Calculated properties

compound, symmetry, case, method, remark, result, experiment
trigonal WMoSeSTe2, P3m1, +1.6% [11-20] uniaxial strain, GLLB-SC, -, conduction-band effective mass 0.84 m_e, -
trigonal WMoS3Te, P3m1, (0001) plane strained biaxially by -1.5%, LDA, -, m_h* (harmonic average over directions) 0.876 m_e, -
orthorhombic LiC, Immm, (001) plane strained biaxially by +1.5%, PBEsol, -, ε_⊥ (normal to the (001) plane) -0.549 %, -
tetragonal NiRu, P4/mmm, -, PET-OMat-S (machine-learned potential), without LO-TO splitting, highest optical phonon frequency at Γ 231 1/cm, -
trigonal yttrium monoiodide, P-3m1, -, LDA+SOC, -, electronic density of states near the Fermi level (within about 0.2 eV) 1.449 states/eV per atom; ⟨v_F⟩ 2.013 10⁵ m/s, -
tetragonal TaVSe5, I4mm, at p = 4 GPa, r²SCAN, -, electronic density of states near the Fermi level (within about 0.2 eV) 0.567 states/eV per atom, -
orthorhombic W2MoO9, Cmmm, "biaxially strained by -4.5% in the (001) plane, cell otherwise fixed", PBEsol, -, computed lowest direct bandgap 1.154 eV, -
TiCoNi2Al2, Amm2, at 4 GPa, MS2, -, V/N 12.0 Å3/atom, -
monoclinic SnGeGaSb3Te8, Pm, -, r²SCAN, -, electronic density of states near the Fermi level (within about 0.4 eV) 0.369 states/eV per atom, -
hexagonal VNbN2, P-6m2, (11-20) plane strained biaxially by +2%, PBE, -, ε_⊥ (normal to the (11-20) plane) -1.167 %, -
rock-salt aluminum nitride, -, (111) plane strained biaxially by -1.6%, PBE+D2, -, elastic strain energy 9.824 meV/atom; mean in-plane normal stress in the tension-positive convention -12.12 GPa, -
monoclinic HfTiSi2, P2_1/m, +2% [010] uniaxial strain, LDA, -, electronic density of states near the Fermi level (within about 0.2 eV) 0.257 states/eV per atom; elastic strain energy 3.789 meV/atom; uniaxial tensile stress (negative in compression) 4.133 GPa, -
rhombohedral BaAl2SnO6, R32, -, PBEsol, -, a-axis length 5.353 angstrom; lattice constant c 13.38 angstrom; ρ_calc 6.090 g/cc; avg. NN distance r_NN 2.002 angstrom, -
In2SeS, Pmn21, -, r²SCAN, -, V/N 26.4 Å3/atom, -
4H-Ag, P63/mmc, -, PBEsol, -, elastic stiffness coefficient c13 84.09 GPa; elastic stiffness coefficient c33 193.1 GPa; elastic stiffness coefficient c44 31.86 GPa, -
trigonal In2GaAsSb2, P3m1, +1% [1-100] uniaxial strain, PET-OMat-S (machine-learned potential), -, V/N 32.2 Å3/atom, -
orthorhombic Sc3CoC4, Immm, "biaxially strained by +4.5% in the (001) plane, cell otherwise fixed", PBEsol, -, electronic density of states near the Fermi level (within about 0.2 eV) 0.451 states/eV per atom; elastic strain energy 58.25 meV/atom; mean in-plane normal stress in the tension-positive convention 17.38 GPa, -
orthorhombic BaCuF4, Cmc2_1, +2% [100] uniaxial strain, PBEsol, doubtful, average lateral strain -0.808 %, -
orthorhombic V3B4, Immm, (001) plane strained biaxially by -0.8%, MACE-MPA-0 (machine-learned potential), -, elastic strain energy 2.715 meV/atom; mean in-plane normal stress in the tension-positive convention -6.436 GPa, -
NbSeTe, P-6m2, P-6m2 order with 35% unlike pairs, PBE+D3(BJ), -, heat of formation -0.63 eV/atom, -
tausonite (strontium titanate), -, relaxed from Pm-3m, AM05, -, V/N 11.9 Å3/atom, volume 11.91 Å³/atom (diffraction)
monoclinic Ti5S8, C2/m, (001) plane strained biaxially by +1.2%, r²SCAN, -, V/N 18.5 Å3/atom, -
monoclinic LiNbP3O10H, C2, keeping the LiVP3O10H lattice, PBEsol, doubtful, electronic density of states near the Fermi level (within about 0.4 eV) 0.441 states/eV per atom, -
tetragonal FeCu, I4_1/amd, -, PBE, -, intraband plasma frequency ω_p (E ∥ c) 6.060 eV; orientation-averaged ρλ product 8.117 10⁻¹⁶ Ω m²; basal-plane ρλ 9.545 10⁻¹⁶ Ω m²; c-axis resistivity scaling figure of merit (ρ_0λ) 6.248 10⁻¹⁶ Ω m², -
hcp thallium, -, (0001) plane strained biaxially by +0.5%, PET-OMAD-S (machine-learned potential), without LO-TO splitting, highest optical phonon frequency at Γ 81 1/cm, -
monoclinic HfGeSi2O8, Pm, (010) plane strained biaxially by +1.5%, PBEsol, -, V/N 9.6 Å3/atom, -
Nb3Sn, Pm-3m, -1.5% biaxial strain in the (111) plane, r²SCAN, -, a-axis length 4.188 angstrom; ρ_calc 8.989 g/cc; avg. NN distance r_NN 2.933 angstrom; shortest center-to-vertex distance in the Nb coordination polyhedron 2.933 angstrom; longest Nb–X distance (X = first-shell neighbor) 2.989 angstrom; ε_⊥ (normal to the (111) plane) 1.285 %, "unstrained Nb3Sn (Cr3Si type, Pm-3n): density 8.95 g/cm³"
Lu2Si2O7, C2/m, -, PBEsol, -, V/N 12.5 Å3/atom, "volume 12.51 Å³/atom (293 K, diffraction)"
purple plague (AuAl2), -, at p = 10 GPa, PBE, -, electronic density of states near the Fermi level (within about 0.2 eV) 0.291 states/eV per atom; ⟨v_F⟩ 10.97 10⁵ m/s, -
orthorhombic Cd3HgS2Se2, Pmm2, -, PBE+D3(BJ), -, transverse elastic wave velocity in the polycrystal 1.557 km s⁻¹; Debye temperature derived from elastic moduli 174.2 K, -
orthorhombic TiW, Cmmm, (001) plane strained biaxially by +2%, r²SCAN, -, electronic density of states near the Fermi level (within about 0.2 eV) 1.268 states/eV per atom; ⟨v_F⟩ 4.175 10⁵ m/s; elastic strain energy 10.21 meV/atom; mean in-plane normal stress in the tension-positive convention 4.957 GPa, -
VNbCN, P3m1, "+3% biaxial strain in the (11-20) plane, other dimensions held", r2SCAN+rVV10, -, electronic density of states near the Fermi level (within about 0.2 eV) 0.540 states/eV per atom; ⟨v_F⟩ 3.256 10⁵ m/s, -